DFT results

Formula; Symmetry; Case; Functional; Remark; Result; experiment
Au3NbS2Te2; Cmm2, No. 35; -; r²SCAN+rVV10; -; density of states within about 0.2 eV of the Fermi energy 0.204 states/eV per atom; -
PbSb2O6-type calcium metaantimonate; -; -; RPBE; -; cell volume per atom 14.8 Å^3/atom; volume 13.27 Å³/atom (294 K, diffraction)
V3Cr3B8; Pmm2, No. 25; -; PBE; -; net magnetic moment μ 0.00 μB/atom; -
B2 AlRu; Pm-3m; -3% uniaxial strain along [111]; LDA; -; cell volume per atom 12.7 Å^3/atom; unstrained AlRu (Pm-3m): volume 13.39 Å³/atom (diffraction)
silver copper sulfide; Cmcm, No. 63; -; LDA; doubtful: it relaxed to a cell whose proportions differ from the given one's by over 8%; heat of formation -0.09 eV/atom; -
B2 nickel monoaluminide; Pm-3m, No. 221; uniaxial strain ∥ [111]: -1%; PET-OMAD-S (machine-learned potential); without LO-TO splitting; top zone-centre optical mode 313 1/cm; -
CoNiGeSi; Pmn21, No. 31; -; CHGNet 0.3.0 (machine-learned potential); -; cell volume per atom 12.7 Å^3/atom; -
MoReS4; P-3m1, No. 164; under 1 GPa; LDA; -; density of states within about 0.4 eV of the Fermi energy 0.428 states/eV per atom; -
SrPbTi2O6; Pmm2, No. 25; -; PBEsol; -; K0 127 GPa; -
R8 silicon; R-3, No. 148; -; HSE06; doubtful: the gap is so narrow that the bands may be crossed or inverted; calculated bandgap 0.11 eV; Si (diamond structure, Fd-3m): band gap 1.11 eV
TiCo; Pm-3m; -4.5% biaxial strain in the (001) plane; r2SCAN; doubtful; cell volume per atom 12.7 Å^3/atom; -
GeSi4C4Sn; R3m, No. 160; +1.6% biaxial strain parallel to (0001); PBE; -; cell volume per atom 13.7 Å^3/atom; -
Rh2Co2Pb5; Fmmm; -; PBE; -; "cell length a 5.689 Å; unit-cell parameter b 9.734 Å; lattice constant c 26.88 Å"; -
ordered GeS0.4Se0.6; R-3m, No. 166; keeping the Sn5S2Se3 lattice; PBE; -; "average nearest-neighbor distance 2.979 Å; average distance from the Ge site to its 6 nearest neighbors 2.987 Å"; -
ScNb2VB4; P1, No. 1; ordering with P1 symmetry, 50% of pairs unlike; vdW-DF-cx; -; density of states within about 0.4 eV of the Fermi energy 0.433 states/eV per atom; -
LuCdGe; P63mc; -; PBE; -; heat of formation -0.34 eV/atom; -
cubic perovskite LAO; -; +2% biaxial strain parallel to (111); r2SCAN; doubtful; mh* (harmonic average over directions) 0.936 m₀; -
ScCu2InO4; C2/m, No. 12; uniaxial strain ∥ [001]: -1.5%; r2SCAN; -; "total energy per atom referenced to zero strain 1.484 meV atom⁻¹; applied uniaxial stress (σ > 0 for tension) -2.182 GPa"; -
HfZrTiN3; P3m1; -1% uniaxial strain along [0001]; LAK; -; density of states within about 0.2 eV of the Fermi energy 0.340 states/eV per atom; -
TaTi2W4Al; P4/mmm, No. 123; -; PBE; -; calculated bandgap 0.00 eV; -
ZrPtS4; P2/m, No. 10; -3% biaxial strain parallel to (100); PBE+D3(BJ); -; "distance from Pt to its farthest first-shell neighbor 2.444 Å; strain component in the direction normal to (100) 2.426 %"; -
MnFe3; C2/m, No. 12; -1% biaxial strain parallel to (001); PBE; doubtful; "density of states within about 0.2 eV of the Fermi energy 1.376 states/eV per atom; mean Fermi velocity ⟨vF⟩ 2.530 10⁵ m/s; spin polarisation near the Fermi level 10.04 %; largest single-site spin moment (m_max) 1.771 μB; total energy per atom referenced to zero strain 2.452 meV atom⁻¹; average in-plane stress (tensile positive) -3.434 GPa"; -
rock-salt scandium monosulfide; -; -; PBE; -; "ρ_calc 3.602 g cm⁻³; average nearest-neighbor distance 2.609 Å; cell length a 5.217 Å; average distance from the Sc site to its 6 nearest neighbors 2.609 Å"; density 3.66 g/cm³ (x-ray), a = 5.166 Å (diffraction)
W2GeSiO8; I-4, No. 82; -; r2SCAN; doubtful: the result may have an error that comes from the set-up or the analysis; mean distance between the W site and its first-shell neighbors 2.052 Å; -